We ran PBE on wurtzite gallium phosphide (space group P63mc) (+2.4% uniaxial deformation along [11-20]) (remark: doubtful) and found that its εs is 12.7. As measured, unstrained GaP (F-43m) has a static permittivity of 11.02 (from Coulomb fit to distant pair lines, low temperature, donor-acceptor pair luminescence).

We ran PBE on SrCaPt6O8 (space group Pm-3) and found that its unit cell dimension a is 5.886 Å, its density ρ is 11.61 g/cm³ and its mean distance to the closest neighbouring atom is 2.140 Å.

When SiGe5N8 (space group Cc) (under biaxial strain of -2.4% in the (001) plane) is calculated with PBEsol, the unit cell dimension a is 7.966 Å, the lattice parameter b is 13.73 Å, the unit cell dimension c is 5.996 Å, the density ρ is 5.098 g/cm³, the mean distance to the closest neighbouring atom is 1.784 Å and the shortest Si nearest-neighbour distance is 1.711 Å.

We ran PET-OMat-S (machine-learned potential) on VCr3Si4 (space group R3) and found that its mean atomic volume is 12.4 Å³ per atom.

We ran PBE on CoFePt2Ni4 (space group Pmmm) (+0.8% biaxial strain in the (001) plane) and found that its magnetic moment is 1.03 μ_B/atom.

When MnCdTe2 (space group R3m) (1 GPa) is calculated with LDA (remark: not the ground state), the highest spin moment of any atom is 4.715 Bohr magnetons.

We ran PET-MAD-S 1.6 (machine-learned potential) on Ti8N5 (space group P-4m2) (under biaxial strain of +1.5% in the (100) plane) and found that its mean atomic volume is 11.8 Å³ per atom.

When YScInN3 (space group P3m1) (shear strain of +3% between the [11-20] and [1-100] directions) is calculated with PBE0, the theoretical bandgap is 2.87 eV.

We ran r2SCAN+rVV10 on WMoS2Se2 (space group Pm) (under biaxial strain of +3% in the (001) plane) and found that its theoretical min. direct gap is 0.982 eV. Measurements on WMoS2Se2 (alloy, P63/mmc) find an optical gap of 1.74 eV (nanostructure, UV-Vis absorbance).

When Li2TaNbO6 (space group R3) (under biaxial strain of +2.25% in the (0001) plane) is calculated with r²SCAN, the theoretical bandgap is 3.89 eV.

When LuHfNO2 (space group Pmma) is calculated with mBJ, the theoretical bandgap is 2.56 eV.

When bismuth triiodide (BiI3) (space group P-31m) is calculated with PBE+D3(BJ), the mean atomic volume is 42.3 Å³ per atom. Measurements on BiI3 (R-3) find a volume of 42.23 Å³/atom (diffraction).